Computed values

When In6S7 (P21/m) (on the r2SCAN structure) is calculated with r2SCAN with independent particles and HSE06's gap, where absorption reaches 1 per μm, the computed Eg (optical) is 1.19 eV. In the lab, In6S7 (P21/m) shows a band gap of 0.64 eV (single crystal, electrical conductivity and Hall coefficient against temperature).